Simulation summary

According to rSCAN, NbRuP (space group F4̄3m) has a hole effective mass m_h* harmonically averaged over directions of 0.607 m₀.
According to PBEsol, SnSi3Ge4 (space group P3m1) has a mean atomic volume of 23.0 Å3/atom.
At the optB86b-vdW level, HfNbTiN₃ (space group P312) shows a mean atomic volume of 11.0 Å3/atom.
According to PBEsol, Nb₂Ru (space group P3̄m1) (in the unit cell of Hf₂Ru) (remark: without LO-TO splitting) has an ω_max(Γ) of 206 1/cm.
According to LDA, CsNa2TlCl4 (space group P2/m) has a calculated E_g (direct) of 3.610 eV.
At the PBEsol level, SrMoO4 (space group C2/c) (remark: doubtful: it relaxed to a cell whose proportions differ from the given one's by over 8%) shows a heat of formation of -2.54 eV per atom. As measured, SrMoO4 (I41/a) has a formation enthalpy of -2.67 eV/atom (298 K).
According to vdW-DF-C09, Ti₄ZnSiC₂ (space group P6̄m2) (remark: doubtful: it includes the strain energy of another functional's geometry) has a heat of formation of -0.79 eV per atom.
At the WC level, YIn₂S₃ (space group P3̄m1) shows a heat of formation of -1.21 eV per atom.
According to rigid-ion Morse (force field), SnGeSiO₆ (space group P312) (remark: without LO-TO splitting) has an ω_max(Γ) of 912 1/cm.
According to PET-MAD-S 1.6 (machine-learned potential), CdHg₃SeTe₃ (space group R3m) (remark: without LO-TO splitting) has an ω_max(Γ) of 161 1/cm.
At the SOGGA11 level, Al₇PSb₆ (space group I4̄m2) shows a mean atomic volume of 28.0 Å3/atom.
According to PET-MAD-S 1.6+D3(BJ) (machine-learned potential), MoBr₆ (space group P3̄1m) (P = 4.5 GPa) (remark: without LO-TO splitting) has an ω_max(Γ) of 256 1/cm.
At the r2SCAN level, Heusler VFe₂Ga shows a density ρ of 8.498 g/cc, an average nearest-neighbor distance ⟨d_NN⟩ of 2.452 Å, a length of lattice vector a of 5.663 Å and an average of the 8 shortest interatomic distances from the V site of 2.452 Å. In experiments on it, a = 5.77 Å.
According to SOGGA11, SrRu₂O₆ (space group P3̄1m) has a heat of formation of -1.22 eV per atom.
At the r²SCAN+rVV10 level, Sr₂MnO₂Cl₂ (space group I4/mmm) shows a mean atomic volume of 18.3 Å3/atom.
According to PBEsol, LiSrCuCl₃F₃ (space group P1) (remark: not the ground state; doubtful) has a heat of formation of -1.99 eV per atom.